First-principles data

LiNd5S8 (I-4); DFT (r2SCAN); energy of formation -2.29 eV/atom
Mg8Hg7RhSe8S8 (R3m, no. 160); r²SCAN+rVV10; largest atomic moment 1.54 μB; magnetisation 0.00 T; lead of parallel spins over the best other order -60 meV per magnetic atom
Y3AsSe3 (Pm-3m, no. 221); hybrid DFT (HSE06); calculated least direct gap 0.85 eV; calculated band gap with spin-orbit coupling 0.71 eV
Sr7GeN6 (Pbcn, no. 60); DFT (r2SCAN); net moment 0.00 μB/atom
K2HgTe (Fm-3m), (331) surface; r²SCAN+rVV10; surface energy 0.33 J/m2
Mg7W3Mo3(OH)2N12 (P3m1, no. 156); r²SCAN+rVV10; net moment 0.00 μB/atom
CrSi2-type WAl2 (P6222), no spin; DFT (r2SCAN); volume 15.2 Å³/atom
ordered Ta2W9As0.5P0.5 (P4mm, no. 99); DFT (r2SCAN); energy of formation -0.08 eV/atom
ZnGaIr4Te4 (0001) (P-3m1, no. 164), slab: large; RPBE; adsorption energy of H by RPBE 0.22 eV; adsorption energy of OOH by RPBE 4.17 eV; adsorption energy of H less that of OOH by RPBE -3.95 eV
Li2HfN2 (0001) (P-3m1, no. 164); DFT (r2SCAN); surface energy 0.52 J/m2
NaMn2FeO6 (P63/mcm, no. 193); r²SCAN+U (remark: the magnetic order is undecided); largest atomic moment 3.93 μB; magnetisation 0.00 T; lead of parallel spins over the best other order -43 meV per magnetic atom
MgFe2Ir4Be (110) (I41/amd, no. 141); DFT (r2SCAN); work function 4.78 eV
lithium orthovanadate (P-43m, no. 215), ion: H, by: interstitial, directions: 3; a search for hops corrected in HSE06 (with a learned potential, which alone relaxed some or all structures); migration barrier for interstitial H in all three directions, by HSE06 0.19 eV
Sr2BiO4 (101) (Pbam, no. 55); r²SCAN+rVV10; surface energy 0.86 J/m2
Ba2CaPoO6 (Fm-3m, no. 225), spin-restricted; r²SCANh; calculated least direct gap 3.29 eV; density 6.56 g/cm³
KHf2TiN4 (R3m, no. 160); DFT (r2SCAN); density 8.24 g/cm³; energy above competing phases 117 meV/atom; cohesive energy 6.25 eV/atom; states at Fermi level 0.27 per eV per atom
Ba3Ag2O5 (Immm, no. 71); DFT (r2SCAN); net moment 0.00 μB/atom
Mg11Mo12O48 (P-1, no. 2); r²SCAN+U; bulk modulus 55 GPa
Zn4Ta2O9 (Pbcn), (001) surface; DFT (r2SCAN); surface energy 1.03 J/m2
ZrTi2GeSi5 (Cmcm, no. 63); DFT (r2SCAN); density 4.83 g/cm³; energy above competing phases 28 meV/atom; cohesive energy 5.25 eV/atom; states at Fermi level 0.25 per eV per atom
Ca2MgTe3 (310) (Cmc21, no. 36); r²SCAN+rVV10; surface energy 0.59 J/m2
Ba4SrNiBi2 (Pbam, no. 55); r²SCAN+rVV10 (remark: the magnetic order is undecided); largest atomic moment 0.14 μB; magnetisation 0.03 T; size of the spin polarisation at Fermi level 57 %
BiW2Se2S2BrCl2 (P1, no. 1); hybrid DFT (HSE06); calculated band gap 1.84 eV
CaGa2Te4 (I-4, no. 82); DFT (r2SCAN); density 4.77 g/cm³; energy above competing phases 70 meV/atom; cohesive energy 3.18 eV/atom
LiCaLuMg3N4 (P21/m, no. 11); DFT (r2SCAN); energy of formation -1.09 eV/atom
NbMoO4 (100) (I41md, no. 109); RPBE; adsorption energy of H by RPBE -0.22 eV
Mn3TiN4 (P4/mmm, no. 123), neutral missing N atom, N-rich conditions; DFT (r2SCAN); defect formation energy 0.62 eV
RaHgTe2 (I4/mcm, no. 140); r²SCAN+rVV10; calculated band gap 0.75 eV
ordered CaTe0.2Se0.8 (R-3m, no. 166); r²SCAN+rVV10; density 3.97 g/cm³; energy above competing phases 13 meV/atom; cohesive energy 4.68 eV/atom
SrHgO2 (R-3m, no. 166); DFT (r2SCAN); bulk modulus 63 GPa
Cs3GaNb4W4O24 (P1, no. 1); r²SCAN+U; density 5.72 g/cm³
barium hexathiohypodiphosphate (P21/c, no. 14); hybrid DFT (HSE06); calculated band gap 4.30 eV; vs experimental value: band gap 4.3 eV (powder, 295 K, UV-vis diffuse reflectance)